Calculated properties

Task: estimate the MACE-MPA-0 (machine-learned potential) result for hexagonal titanium zinc indium oxide Ti4ZnInO2 (space group P-6m2).
Answer: bulk modulus 142 GPa

In experiments on unstrained As2Se3 (P21/c), the volume is 25.62 Å³/atom (diffraction).
Task: estimate the optB86b-vdW result for As2Se3 (space group P-3m1) (+1.6% biaxial strain in the (0001) plane).
Answer: volume 24.0 Å³/atom

Q: What does PBEsol give for tetragonal Ag1 Ba1 F1 Se1 (space group P4/nmm)?
A: The shear modulus (Hill average) is 25.34 GPa, the Young's modulus (Hill average) is 66.00 GPa, the elastic constant C11 is 102.7 GPa, the elastic constant C12 is 31.35 GPa and the elastic constant C13 is 43.96 GPa.

Q: What does HSE06 give for orthorhombic radium barium oxide Ra3BaO4 (space group Cmmm) (lattice fixed to that of Ra3SrO4)?
A: The calculated smallest direct gap is 2.966 eV.

Q: What does r2SCAN give for tetragonal cesium vanadium fluoride Cs2VF4 (space group I4/mmm)?
A: The largest spin moment on one atom is 2.413 μB.

Q: What does r2SCAN give for tetragonal Bi1 Ga2 P1 (space group I-42d)?
A: The density is 6.219 g/cm³, the mean distance to the nearest neighbour is 2.472 Å, the lattice constant a is 5.903 Å, the lattice constant c is 11.63 Å and the mean distance from the Ga site to its 4 nearest neighbours is 2.554 Å.

Q: What does r2SCAN+rVV10 give for rhombohedral barium bismuth sulfide BaBi2S4 (space group R-3m)?
A: The volume is 27.8 Å³/atom.

Q: What does HSEsol give for orthorhombic B1 Ga1 N1 P1 (space group Pmc2_1)?
A: The calculated band gap is 1.30 eV.